First-principles data

formula; space group; observed; method; cell volume per atom [A^3/atom]
ScNiSi; P-62m, hexagonal; ScNiSi (Pnma): volume 14.81 Å³/atom (diffraction); r2SCAN; 14.6